Computed values

Within r²SCAN, monoclinic Ba3Ag4Al7 (space group #12) is found to have a rigidity modulus of 22.6 GPa, a Young's modulus (Y) of 56.9 GPa, a Poisson's ratio (μ) of 0.26, a density of 4.96 g/cm^3, a bulk modulus B of 36.6 GPa and an elastic anisotropy (universal index) of 1.4.

monoclinic Sc2PtSi2 (space group #12) was studied in r²SCAN, where its rigidity modulus equals 62.4 GPa, its Young's modulus (Y) equals 161 GPa, its Poisson's ratio (μ) equals 0.29, its density equals 6.54 g/cm^3, its bulk modulus B equals 128 GPa and its elastic anisotropy (universal index) equals 0.30.

Within r²SCAN, CrCoAs2 (space group Pmn21) is found to have a rigidity modulus of 62.5 GPa, a Young's modulus (Y) of 154 GPa, a Poisson's ratio (μ) of 0.23, a density of 7.16 g/cm^3, a bulk modulus B of 93.6 GPa and an elastic anisotropy (universal index) of 0.81.

Within r²SCAN, monoclinic Y3Ge2Si2 (space group #12) is found to have a rigidity modulus of 50.4 GPa, a Young's modulus (Y) of 127 GPa, a Poisson's ratio (μ) of 0.25, a density of 5.23 g/cm^3, a bulk modulus B of 83.1 GPa and an elastic anisotropy (universal index) of 0.90.

trigonal Ca3Ga3Ge3O14 (space group #150) was studied in r²SCAN, where its rigidity modulus equals 37.3 GPa, its Young's modulus (Y) equals 101 GPa, its Poisson's ratio (μ) equals 0.35, its density equals 4.49 g/cm^3, its bulk modulus B equals 111 GPa and its elastic anisotropy (universal index) equals 0.43.

rhodochrosite (manganese carbonate) was studied in r²SCAN+U, where its rigidity modulus equals 47.2 GPa, its Young's modulus (Y) equals 124 GPa, its Poisson's ratio (μ) equals 0.31, its density equals 3.69 g/cm^3, its bulk modulus B equals 105 GPa and its elastic anisotropy (universal index) equals 0.89. Experimentally, it has a density of 3.7 g/cm³ (rhombohedral, single crystal) and a bulk modulus of 107 GPa (calcite structure, powder, 300 K, high-pressure energy-dispersive XRD).

CuV2S4 (space group F-43m) was studied in r²SCAN, where its rigidity modulus equals 42.1 GPa, its Young's modulus (Y) equals 111 GPa, its Poisson's ratio (μ) equals 0.32, its density equals 4.09 g/cm^3, its bulk modulus B equals 102 GPa and its elastic anisotropy (universal index) equals 0.24. In experiments on CuV2S4 (spinel, Fd-3m), the density is 4.12 g/cm³ (X-ray density).

La5Sn3Cl (space group P63/mcm) was studied in r²SCAN, where its rigidity modulus equals 33.1 GPa, its Young's modulus (Y) equals 82.9 GPa, its Poisson's ratio (μ) equals 0.25, its density equals 6.40 g/cm^3, its bulk modulus B equals 54.0 GPa and its elastic anisotropy (universal index) equals 0.19.

Within r²SCAN, tetragonal VSi2 (vanadium disilicide) (space group #139) is found to have a rigidity modulus of 137 GPa, a Young's modulus (Y) of 331 GPa, a Poisson's ratio (μ) of 0.20, a density of 4.72 g/cm^3, a bulk modulus B of 186 GPa and an elastic anisotropy (universal index) of 2.9. In experiments on VSi2 (P6222), the shear modulus is 147.9 GPa (single crystal, Hill average of measured single-crystal elastic constants), the Young's modulus is 331 GPa, the Poisson's ratio is 0.158 (single crystal, Hill average of measured single-crystal elastic constants) and the bulk modulus is 167.2 GPa (single crystal, Hill average of measured single-crystal elastic constants). In experiments on VSi2 (hexagonal, P6222), the density is 4.5 g/cm³.

Within r²SCAN, YPd7Ge2 (space group I4/mmm) is found to have a rigidity modulus of 47.0 GPa, a Young's modulus (Y) of 127 GPa, a Poisson's ratio (μ) of 0.36, a density of 9.73 g/cm^3, a bulk modulus B of 147 GPa and an elastic anisotropy (universal index) of 0.40.

VMo2Ir3 (space group Pmmm) was studied in r²SCAN, where its rigidity modulus equals 167 GPa, its Young's modulus (Y) equals 427 GPa, its Poisson's ratio (μ) equals 0.28, its density equals 15.7 g/cm^3, its bulk modulus B equals 321 GPa and its elastic anisotropy (universal index) equals 0.81.

Within r²SCAN, orthorhombic La4Rh3Ge (space group #25) is found to have a rigidity modulus of 14.1 GPa, a Young's modulus (Y) of 39.7 GPa, a Poisson's ratio (μ) of 0.41, a density of 7.93 g/cm^3, a bulk modulus B of 73.4 GPa and an elastic anisotropy (universal index) of 3.8.

Pd9Sn2Te (space group P4/mmm) was studied in r²SCAN, where its rigidity modulus equals 44.6 GPa, its Young's modulus (Y) equals 122 GPa, its Poisson's ratio (μ) equals 0.37, its density equals 11.2 g/cm^3, its bulk modulus B equals 156 GPa and its elastic anisotropy (universal index) equals 0.14.

Within r²SCAN, trigonal BaPt(AsO4)2 (space group #147) is found to have a rigidity modulus of 36.0 GPa, a Young's modulus (Y) of 89.4 GPa, a Poisson's ratio (μ) of 0.24, a density of 6.02 g/cm^3, a bulk modulus B of 56.2 GPa and an elastic anisotropy (universal index) of 0.54.

monoclinic PdSeO3 (palladium selenite) (space group #12) was studied in r²SCAN+rVV10, where its rigidity modulus equals 18.6 GPa, its Young's modulus (Y) equals 47.7 GPa, its Poisson's ratio (μ) equals 0.29, its density equals 5.34 g/cm^3, its bulk modulus B equals 31.6 GPa and its elastic anisotropy (universal index) equals 4.6.

orthorhombic ScRuIrGa (space group #47) was studied in r²SCAN, where its rigidity modulus equals 86.6 GPa, its Young's modulus (Y) equals 227 GPa, its Poisson's ratio (μ) equals 0.31, its density equals 11.4 g/cm^3, its bulk modulus B equals 198 GPa and its elastic anisotropy (universal index) equals 0.14.